In experiments on FeB (Pnma), the volume is 8.23 Å³/atom (300 K, diffraction). When FeB in Pnma is calculated with DFT-PBEsol, the volume per atom is 8 A^3/atom.

We ran DFT (LDA) on Al2B3N3P2 in Cm (at p = 5 GPa) and found that its computed band gap is 0.7 eV.

We ran DFT-PBE on Hf3Co3Ni in R-3 and found that its volume per atom is 15 A^3/atom.

We ran HSEsol on Cr4AlS8 in F-43m (on the lattice of Mo4AlS8) and found that its net magnetization is 0.8 Bohr magnetons per atom.